Simulation summary

Crystal	Symmetry	System	Theory	Remark	Result	observed
Hf3TaSiGe	Aem2	-	DFT (PBEsol)	-	density of states within about 0.4 eV of the Fermi level 0.410 states/eV per atom; energy relative to the C2 order -2.305 meV/atom	-
Ca2CuO3	Immm	at 15 GPa	PBEsol+DMFT	-	largest lasting moment of a d shell in the paramagnet 0.304 μB; largest instantaneous moment of a d shell 0.818 μB; mass enhancement of the quasiparticles 2.665	-
CoCuIn	I4mm	at 4 gigapascals	r2SCAN meta-GGA	-	volume 13.5 Å³/atom	-
Ti2AlO	P63/mmc	-	HSE06 hybrid DFT	-	volume 12.6 Å³/atom	-
PbZnS2O8	P-3	-	MACE-MPA-0 (machine-learned potential)	-	shear modulus (Hill average) 17.10 GPa; Young's modulus (Hill average) 45.10 GPa; elastic constant C11 69.12 GPa; elastic constant C12 17.94 GPa; elastic constant C13 33.05 GPa; elastic constant C33 70.44 GPa	-
PdNi6In3Sn2	P-3m1	-	SevenNet-l3i5 (machine-learned potential)	-	bulk modulus 122 GPa	-
KLaHf2O6	Amm2	at 7.5 gigapascals	PET-OMat-S (machine-learned potential)	-	volume 13.4 Å³/atom	-
AlTa2W8	C2/m	-	HISS	-	calculated band gap 0.00 eV	-
NaCdSi	P4/nmm	-	DFT-LDA	-	volume 21.6 Å³/atom	-
Ca3ScPt4	P4/mmm	-	PBEsol+SOC	-	calculated band gap 0.00 eV	-
BaAl2SnO6	P4/mmm	at 8 GPa	PET-OMat-S (machine-learned potential)	-	volume 10.6 Å³/atom	-
TiW	P42/mmc	-	r2SCAN+rVV10	doubtful: it includes the strain energy of another functional's geometry	energy relative to the Fd-3m order 7.011 meV/atom	-
Ti5W4Ir	P4/mmm	-	DFT (PBEsol)	-	bulk modulus 214 GPa	-
CsCuBr3	I4/mmm	+2.4% uniaxial strain along [001]	HSE06 hybrid DFT	-	calculated smallest direct gap 0.740 eV; energy relative to the unstrained cell 1.122 meV/atom; uniaxial stress, positive in tension 0.385 GPa	-
Bi4Ti3O12	I4/mmm	at 5 GPa	HSE06 hybrid DFT	doubtful: the result may have an error that comes from the set-up or the analysis	onset of strong absorption (10 per μm) 4.752 eV; reflectance at 589 nm 18.83 %; refractive index at 589 nm 2.533; refractive index at 193 nm 3.030; extinction coefficient at 193 nm 1.927	Bi4Ti3O12 (phase not stated) at ambient pressure: refractive index = 2.59 (single crystal)
Nb2WVS8	Pmm2	-	r2SCAN+D3(BJ)-ATM	-	density of states within about 0.4 eV of the Fermi level 0.313 states/eV per atom; largest spin moment on one atom 1.243 μB	-
GePtO4	I41md	-	r2SCAN meta-GGA	-	mean electron effective mass 0.45 m_e	-
Ta11Cr	Cmmm	-	MACE-MPA-0 (machine-learned potential)	-	shear modulus (Hill average) 45.36 GPa; Young's modulus (Hill average) 126.9 GPa; Poisson's ratio (Hill average) 0.399; longitudinal speed of sound in a polycrystal 4.103 km/s; transverse speed of sound in a polycrystal 1.682 km/s; elastic Debye temperature 217.8 K	-
Ag2Zn2AlGaSe6	P1	-	HSE06 hybrid DFT	-	elastic Debye temperature 238.9 K	-
W4N3	Cmmm	-	HSE06 hybrid DFT	-	density of states within about 0.2 eV of the Fermi level 0.234 states/eV per atom	-
CoPtPdSi3	P4mm	at 10 gigapascals	r2SCAN meta-GGA	-	density of states within about 0.2 eV of the Fermi level 0.439 states/eV per atom	-
Sr5PbSe6	P-31m	-	r2SCAN meta-GGA	-	volume 31.1 Å³/atom	-
InAl4P4N	Imm2	-	SOGGA11	-	mean electron effective mass 0.35 m_e	-
rock salt scandium(III) nitride	-	+1% biaxial strain parallel to (001)	DFT (PBEsol)	without LO-TO splitting	highest zone-center phonon frequency 324 cm-1	ScN (Fm-3m): highest zone-centre phonon = 340.7 cm⁻¹ (film, spectroscopic ellipsometry)
C8H4Br2O2	C2/c	-	HSE06+D3(BJ)	-	calculated smallest direct gap 4.716 eV	-
HgCdSTe	R3m	-	revTPSS	-	calculated band gap 0.00 eV	-
BaPbSn2O6	Amm2	+1% biaxial strain parallel to (001)	r2SCAN meta-GGA	-	longest distance from Ba to its first shell of neighbours 3.121 Å; strain normal to the (001) plane -0.774 %	-
TlNiAlF6	P312	+2.4% biaxial strain parallel to (0001)	HSE06 hybrid DFT	-	mean electron effective mass 4.49 m_e	-
Nb2Re2S7Te	Pm	-	vdW-DF3-opt1	-	mean electron effective mass 1.31 m_e	-
Na2HI	P4/mmm	-	PBEsol+D3	-	bulk modulus 20 GPa	-
C3H20N4O10	Fmm2	-	PBEsol+D3(BJ)	doubtful: it includes the strain energy of another functional's geometry	formation energy -0.99 eV/atom	-
Al6N2P3As	Cm	-	PET-OMat-S (machine-learned potential)	without LO-TO splitting	highest zone-center phonon frequency 571 cm-1	-